Calculated properties

Compound & Space group & System & Functional & Remark & Result & expt. \\
\hline
K$_2$TiS$_3$ & C2/c, monoclinic & neutral S-site vacancy (3-fold site), 24-site supercell & PBEsol & - & calculated widest DOS gap near the Fermi level E$_F$ 1.640 eV; calculated gap between the highest occupied and lowest unoccupied levels 0.368 eV & - \\
Al3P2Sb & P-4m2 & As substituting for P (site 1 of 2), 1 in 16 & HSE06 & - & calculated widest DOS gap near the Fermi level E$_F$ 1.245 eV; calculated gap between the highest occupied and lowest unoccupied levels 1.245 eV & - \\
Ge$_2$N$_2$O & Cmc2$_1$, orthorhombic & P replacing N, 4.17% P doping & HSE06 & - & calculated widest DOS gap near the Fermi level E$_F$ 4.070 eV; calculated gap between the highest occupied and lowest unoccupied levels 4.070 eV & - \\
Cs$_2$RbFeF$_6$ & Fm-3m, cubic & - & HISS & - & calculated widest DOS gap near the Fermi level E$_F$ 6.445 eV; calculated gap between the highest occupied and lowest unoccupied levels 6.445 eV; maximum spin magnetic moment on a single atom 4.321 μB & - \\
CsAlSe2 & Ama2 & Si substituting for Al, 1 in 8 & r2SCAN0 & doubtful & calculated widest DOS gap near the Fermi level E$_F$ 2.178 eV & - \\
ordered Cd$_{0.4}$Zn$_{0.6}$S & Cm, monoclinic & Hg replacing Cd (site 2 of 2), on 1 of 6 sublattice sites & HSE06 & - & calculated widest DOS gap near the Fermi level E$_F$ 2.473 eV; calculated gap between the highest occupied and lowest unoccupied levels 2.473 eV & - \\
HPb2PF10 & P-1 & O substituting for F (site 3 of 5), 5% O & evGW@r2SCAN & doubtful & calculated widest DOS gap near the Fermi level E$_F$ 5.929 eV & - \\
ZrMoO$_4$ & I4$_1$/amd, tetragonal & - & r²SCAN & - & calculated widest DOS gap near the Fermi level E$_F$ 1.724 eV; calculated gap between the highest occupied and lowest unoccupied levels 1.724 eV & - \\
H$_6$CdI$_2$C$_2$N$_2$O$_2$ & P-1, triclinic & - & DD-r2SCANH & - & calculated widest DOS gap near the Fermi level E$_F$ 5.330 eV; calculated gap between the highest occupied and lowest unoccupied levels 5.330 eV & - \\
K$_4$Ru$_2$OCl$_{10}$ & I4/mmm, tetragonal & Ca replacing K (12-fold site), 25% Ca doping & HSE06 & doubtful: the cells may be in different spin or electronic states, so their differences needn't come from the stated change & calculated widest DOS gap near the Fermi level E$_F$ 2.038 eV; calculated gap between the highest occupied and lowest unoccupied levels 2.038 eV & - \\
β-CuCNS & P6$_3$mc, hexagonal & Ni replacing Cu, on 1 of 8 sublattice sites & HSE06 & doubtful & calculated widest DOS gap near the Fermi level E$_F$ 1.280 eV & undoped CuCNS (P63mc): band gap = 3.6 eV \\
BaPbZr$_2$O$_6$ & Cm, monoclinic & neutral Cu in an interstitial position, 30-site supercell & MS0 & - & calculated widest DOS gap near the Fermi level E$_F$ 1.581 eV; calculated gap between the highest occupied and lowest unoccupied levels 0.000 eV & - \\